DFT results

Crystal & Symmetry & Case & Method & Remark & Result & measured \\
\hline
Au₂Ag₃(0001) slab & R-3m, rhombohedral & thickness t = 11.8 Å & LDA & doubtful: it includes the strain energy of another functional's geometry & surface energy 1.30 J/m2 & - \\
CrSb₃S₈ & R-3m, rhombohedral & - & r2SCAN+rVV10+SOC & - & density of states within about 0.4 eV of the Fermi level 0.283 states/eV per atom; largest spin moment on one atom 2.705 μB; largest orbital moment on one atom, in size 0.018 μB & - \\
GaAlN₂(010) slab & Cm, monoclinic & thickness t = 7.9 Å & rev-vdW-DF2 & - & ionization potential 5.86 eV & - \\
Pb₃Ti₂SnO₉ & Cm, monoclinic & - & LAK & - & volume 13.4 Å³/atom & - \\
Ta₃VS₁₀ & Pm, monoclinic & - & r2SCAN+D3(BJ) & - & volume 26.9 Å³/atom & - \\
Hf2ZrNbS8 & P-3m1 & - & rev-vdW-DF2 & - & density of states within about 0.4 eV of the Fermi level 0.232 states/eV per atom & - \\
orthorhombic-I HfO2 & Pbca & - & HSE & - & volume 11.1 Å³/atom & volume = 11.04 Å³/atom (diffraction) \\
Ag₃Cu₂Al₃ & P3m1, trigonal & neutral V_Cu (next to 3 Al and 9 Cu), 32-site supercell & r²SCAN & - & mean outward shift of the defect site's first shell of neighbours -0.050 Å; largest shift of a host atom 0.128 Å & - \\
B2 PdAl & Pm-3m & Co substituting for Al, 1 in 16 & HSEsol & doubtful & net spin moment of the cell 2.057 μB & - \\
Hf4Zr2TiN7 & R3m & - & GGA-PBEsol & - & density of states within about 0.4 eV of the Fermi level 0.330 states/eV per atom & - \\
β-PbO₂(110) slab & - & thickness t = 14.1 Å & HSEsol & - & ionization potential 8.49 eV & - \\
Pd₂Ag₇ & P-62m, hexagonal & In_Ag (13-fold site), 1/21 substitution & GGA-PBEsol & - & density of states within about 0.4 eV of the Fermi level 0.328 states/eV per atom & - \\
ZrTi2N3 & P-3m1 & Hf substituting for Zr, 1 in 8 & r2SCAN+rVV10 & - & substitution energy -0.01 eV & - \\
Co3PtPd2 & P3m1 & - & GGA-PBEsol & - & bulk modulus 229 GPa & - \\
Ta₂Si & I4/mcm, tetragonal & Pt_Si, 1/8 substitution & WC & doubtful: it includes the strain energy of another functional's geometry & substitution energy 0.49 eV & - \\
Ge₉Si₇ & Cm, monoclinic & As_Ge (site 8 of 9), 1/18 substitution & r2SCAN+SOC & doubtful: it includes the strain energy of another functional's geometry & substitution energy 0.62 eV & - \\
CuSe₂Cl & P2₁/c, monoclinic & free-standing 2D crystal, number of layers: 2 & r2SCAN+D3(BJ) & - & electron affinity 4.92 eV & - \\
Cs₂MnCl₆ & Fm-3m, cubic & neutral Mnᵢ, 36-site supercell & GGA-PBEsol & - & net spin moment of the cell 19 μB; largest spin moment on one atom 3.975 μB & - \\
B1 ZnO & - & Ag_Zn, 1/16 substitution & GGA-PBEsol & doubtful & net spin moment of the cell 0.312 μB; largest spin moment on one atom 0.099 μB & - \\
BaSrZn2SiSn & P3m1 & - & r²SCAN & - & volume 27.7 Å³/atom & - \\
Ca₃Zn₂Si₄ & C2/m, monoclinic & - & PET-OMat-S (machine-learned potential) & - & shear modulus (Hill average) 41.66 GPa; Young's modulus (Hill average) 100.4 GPa; Poisson's ratio (Hill average) 0.205; longitudinal speed of sound in a polycrystal 5.966 km/s; transverse speed of sound in a polycrystal 3.635 km/s; elastic Debye temperature 431.5 K & - \\
Ni₃In₂Se₂ shandite & - & Te_Se, 1/8 substitution & HSE & - & density of states within about 0.4 eV of the Fermi level 0.321 states/eV per atom & - \\
Sc₃HfCu₂ & P4mm, tetragonal & - & GGA-PBEsol & - & volume 18.7 Å³/atom & - \\
InAl₄As₄Sb(11-20) slab & R3m, rhombohedral & thickness t = 8.3 Å & GGA-PBEsol & - & electron affinity 4.22 eV & - \\
SrBi₂O₄ & C2/m, monoclinic & Pd_Bi (site 2 of 2), 1/8 substitution & HSE & doubtful: it includes the strain energy of another functional's geometry & substitution energy 2.76 eV & - \\
ZrVAg(100) slab & P4/nmm, tetragonal & thickness t = 10.7 Å & GGA-PBEsol & - & surface energy 1.96 J/m2 & - \\
Cs2Bi2O5 & P1 & - & MS0 & doubtful: it includes the strain energy of another functional's geometry & formation energy -1.29 eV/atom & - \\
KLiO(010) slab & Cmce, orthorhombic & thickness t = 9.5 Å & HISS & - & ionization potential 5.11 eV & - \\
RbGeF₂Cl & P2₁/m, monoclinic & Te_Cl, 1/6 substitution & BEEF-vdW & doubtful: it includes the strain energy of another functional's geometry & substitution energy 3.04 eV & - \\
Au₂Sn₃ & R-3c, rhombohedral & - & r²SCAN & - & formation energy -0.06 eV/atom & - \\
MgCr₂Te₄ & I4₁/amd, tetragonal & Co_Cr, 1/8 substitution & GGA-PBEsol & - & lattice constant a 8.077 Å; lattice constant c 11.39 Å; mean distance from the doped site to its 6 nearest neighbours 2.584 Å; change in volume per atom -1.500 % & - \\
NaBH₄(001) slab & P4₂/nmc, tetragonal & thickness t = 11.6 Å & GW (G0W0 from r2SCAN) & doubtful & calculated band gap 9.26 eV & - \\